We ran r2SCAN+D3(BJ) on WNb2ReS8 in Pmm2, no. 25 (-3% biaxial strain in the (001) plane) and found that its longest W–neighbour distance in the first coordination sphere is 2.408 angstrom and its out-of-plane strain normal to (001) is 0.914 %. We ran PBE+D3 on ordered Sn0.25Ge0.75O2 in Immm, no. 71 (-1.2% uniaxial strain along [010]) and found that its direction-averaged hole mass mh (harmonic mean) is 1.331 mₑ. We ran DFT (PBEsol) on ordered Ta0.5Nb0.5C in P-3m1, no. 164 (on the lattice of TaNbN2) and found that its calculated band gap Eg is 0.00 eV. We ran GLLB-SC on K2SeBr6 in Fm-3m, no. 225 and found that its calculated band gap Eg is 2.87 eV. We ran DFT (PBEsol) on CsSn2AsBr2 in P-6m2, no. 187 (remark: without LO-TO splitting) and found that its highest phonon wavenumber at q = 0 (without LO–TO splitting) is 157 cm⁻¹. We ran r2SCAN meta-GGA on AlSb in F-43m, no. 216 (on the lattice of GaSb) and found that its G_VRH is 32.61 GPa, its isotropic Young's modulus in the Voigt–Reuss–Hill (VRH) scheme is 83.14 GPa, its elastic tensor component C11 is 91.49 GPa, its elastic tensor component C12 is 46.54 GPa and its elastic tensor component C44 is 41.85 GPa. Experimentally, unstrained AlSb (F-43m) has a shear modulus of 31.9 GPa and a Young's modulus of 83 GPa (polycrystal, 298 K). Experimentally, unstrained AlSb (cubic ZnS structure, F-43m) has a C11 of 89.4 GPa. Experimentally, unstrained AlSb (sphalerite, F-43m) has a C44 of 41.55 GPa (300 K, ultrasonic wave propagation). Experimentally, unstrained AlSb (zinc blende, F-43m) has a C12 of 43.41 GPa (300 K). When Y2PtZn in P4/mmm, no. 123 is calculated with SevenNet-l3i5 (machine-learned potential), the G_VRH is 22.28 GPa, the isotropic Young's modulus in the Voigt–Reuss–Hill (VRH) scheme is 61.32 GPa, the elastic tensor component C11 is 115.0 GPa, the elastic tensor component C12 is 71.42 GPa, the elastic tensor component C13 is 68.43 GPa and the elastic tensor component C33 is 100.2 GPa. When HfZrWMo3 in R3m is calculated with DFT (PBE) (remark: doubtful: it includes the strain energy of another functional's geometry), the formation energy per atom is -0.14 eV per atom. When zinc-blende CdS in F-43m, no. 216 (-1% biaxial strain in the (001) plane) is calculated with HSE06 hybrid DFT, the calculated band gap Eg is 1.82 eV. Measurements on unstrained CdS (zincblende, F-43m) find a band gap of 2.4 eV (300 K, direct). When ordered Ga1.5Al0.5O3 in R3, no. 146 (+3.6% uniaxial strain along [11-20]) is calculated with DFT (PBEsol), the lattice parameter along the a axis is 4.949 angstrom, the cell parameter along the c axis is 13.24 angstrom, the mass per unit volume is 5.756 g cm⁻³, the mean nearest-neighbour distance is 1.909 angstrom, the minimum first-shell distance around O is 1.876 angstrom and the longest O–neighbour distance in the first coordination sphere is 2.152 angstrom. When Sb in Pm-3m, no. 221 is calculated with DFT (PBEsol), the average volume per atom is 28.5 Å^3/atom. In experiments on it, the volume is 31.55 Å³/atom (diffraction). We ran PET-OMAD-S (machine-learned potential) on SnSi13 in R3, no. 146 (remark: without LO-TO splitting) and found that its highest phonon wavenumber at q = 0 (without LO–TO splitting) is 496 cm⁻¹. We ran DFT (PBE) on K4TiSe4 in P-43m, no. 215 (remark: doubtful: it includes the strain energy of another functional's geometry) and found that its formation energy per atom is -1.19 eV per atom. When LaLiH2F2 in R3m (at 8 GPa) is calculated with rSCAN, the calculated minimum direct band gap is 3.203 eV. We ran DFT (PBEsol) on WReO6 in P4/mmm, no. 123 and found that its formation energy per atom is -1.97 eV per atom. We ran DFT (PBEsol) on In6As5Sb in P3m1 (-1.5% biaxial strain in the (11-20) plane) and found that its out-of-plane strain normal to (11-20) is 1.204 %. We ran rev-vdW-DF2 on zinc-blende GaAs in F-43m, no. 216 (+1% biaxial strain in the (001) plane) and found that its calculated band gap Eg is 0.00 eV. In the lab, unstrained GaAs (sphalerite, F-43m) shows a band gap of 1.43 eV (at Γ). When Cd3Hg3SeTe5 in Cm, no. 8 is calculated with DFT (PBEsol), the average volume per atom is 33.5 Å^3/atom. When ZnGaAlO4 in Imma (+1.2% biaxial strain in the (001) plane) is calculated with DFT (PBEsol), the electron effective mass is 0.28 mₑ. When PtPd2 in I4/mmm is calculated with DFT (PBE), the D(E) averaged from about 0.2 eV below to about 0.2 eV above EF is 2.069 states/eV per atom and the avg. Fermi velocity vF is 2.835 10⁵ m/s. We ran rev-vdW-DF2 on ordered Si0.5Ge0.5O2 in P-4m2, no. 115 and found that its calculated band gap Eg is 2.83 eV. When Ni4SiGe3 in Pm (+1.5% uniaxial strain along [100]) is calculated with DFT (PBE), the longest Ge–neighbour distance in the first coordination sphere is 2.847 angstrom and the avg. transverse strain εT is -0.541 %. When Ta2WS6 in Cm, no. 8 (+2% biaxial strain in the (001) plane) is calculated with PBE+D3(BJ), the longest S–neighbour distance in the first coordination sphere is 2.476 angstrom and the out-of-plane strain normal to (001) is -0.581 %. When TiRuO4 in P-421m, no. 113 (-0.5% uniaxial strain along [001]) is calculated with SevenNet-0 (machine-learned potential) (remark: without LO-TO splitting), the highest phonon wavenumber at q = 0 (without LO–TO splitting) is 702 cm⁻¹.